DFT results

Crystal	Space group	System	Functional	Result	measured
Rb2Mg17Te18	P-4m2, tetragonal	-	r2SCAN+rVV10	mean surface energy of the equilibrium shape 0.32 J/m²; share of the equilibrium shape on its main form of face 54 %; flatness of the equilibrium shape 2.42; elongation of the equilibrium shape 1; sphericity of the equilibrium shape 0.75; formation energy of a 5 nm particle -0.930 eV per atom	-
Ag2Ru2O7	Fd-3m, cubic	-	r2SCANh	volume 11.6 Å³/atom	-
ordered Hf0.5Zr0.5CoAl4Sb2	I4/mmm, tetragonal	no spin	r²SCAN	energy of formation -0.04 eV/atom	-
Cu3ZnGa2Si5AsP12	P1	-	DD-r2SCANH with spin-orbit coupling	theoretical band gap 1.18 eV	-
lanthanum borate (LaBO3)	Pnma, orthorhombic	-	HSE	theoretical band gap 6.67 eV	-
Ca3Ta4O12F2	R-3m, rhombohedral	(12-32) facet	r²SCAN	surface energy 1.29 J/m2	-
Nb7VO20	Immm	-	r²SCAN	net moment 0.00 μB/atom	-
HgZn4BeTe6	Cm, monoclinic	-	G0W0 with spin-orbit coupling	theoretical band gap 1.99 eV	-
AgMgBeAlTe4	Pc, monoclinic	-	r2SCAN+rVV10	energy of formation -0.55 eV/atom	-
Nb2S	Fmm2, orthorhombic	-	r2SCAN+D4	volume 16.7 Å³/atom	-
A15 Zr3Au	Pm-3n, cubic	(210) facet	r²SCAN	surface energy 1.91 J/m2	-
NaCrTiO4	Pmmn, orthorhombic	-	r²SCAN	largest atomic moment 2.36 μB; magnetisation 0.00 T; lead of parallel spins over the best other order -15 meV per magnetic atom	-
MgNi2Sb	Fm-3m	-	r²SCAN	volume 14.3 Å³/atom	volume = 13.84 Å³/atom (diffraction)
ZrWC2	R-3m	(10-14) surface	learned potential, on a structure that it relaxed and DFT didn't	adsorption energy of H by a learned potential, on a structure that it relaxed and DFT didn't -0.01 eV; adsorption energy of N by a learned potential, on a structure that it relaxed and DFT didn't -0.02 eV; adsorption energy of H less that of N by a learned potential, on a structure that it relaxed and DFT didn't 0.01 eV	-
Nb2Be17	C2/m, monoclinic	-	r²SCAN	net moment 0.00 μB/atom	-
Zn6GaZrTiO4N5	Cc, monoclinic	-	HSE	theoretical least direct gap 3.10 eV; density 5.48 g/cm³	-
Sr3As2O6	R-3c, rhombohedral	point defect F_O	the study of a defect in HSE06 (with r2SCAN's lattice and size correction)	F's donor level below the conduction-band bottom, by HSE06 2.35 eV; defect's acceptor level by HSE06, above the valence-band top 2.99 eV; defect's deepest level by HSE06, from the nearer band edge 2.26 eV	-
Ni2Te	R3m, rhombohedral	(0001) facet	r²SCAN	adsorption energy of CO by r2SCAN -1.08 eV	-
Dy3NiPd	C2/m	-	r²SCAN	bulk modulus 67 GPa	-
Zr2Ge2SbTe	P4mm, tetragonal	-	r²SCAN	volume 21.5 Å³/atom	-
LaLuTeO6	P212121	-	r²SCAN	energy of formation -2.75 eV/atom	-
La3Ta3N8	P4/mmm, tetragonal	-	r²SCAN	net moment 0.00 μB/atom	-
Y2ZnSe4	R-3m	-	r²SCAN	net moment 0.00 μB/atom	-
Pt6CuTe	Fm-3m, cubic	(100) facet	r2SCAN+rVV10	surface energy 1.18 J/m2	-
YCuO2	P21/m, monoclinic	-	r2SCAN+U	theoretical least direct gap 2.15 eV	-
Fe3PtC	Pm-3m, cubic	-	r²SCAN	density 10.78 g/cm³; energy above competing phases 189 meV/atom; cohesive energy 5.44 eV/atom; states at Fermi level 0.63 per eV per atom	-
Pt2P8IF23	Cm, monoclinic	-	HSE06+D3	theoretical band gap 4.58 eV	-
CaPrPd6	P4/mmm, tetragonal	-	r²SCAN	density 9.58 g/cm³; energy above competing phases 34 meV/atom; states at Fermi level 0.47 per eV per atom	-
copper(I) vanadate (Cu3VO4)	I-42m, tetragonal	-	HSE	net moment 0.00 μB/atom	-
indium vanadate (InVO4)	P-1, triclinic	-	HSE	theoretical band gap 4.79 eV	-
Rb2ZnO2	Ibam, orthorhombic	-	r2SCAN+rVV10	bulk modulus 48 GPa	-
Sn5Sb2Te2	P-3m1	-	r2SCAN+rVV10	theoretical band gap 0.00 eV	-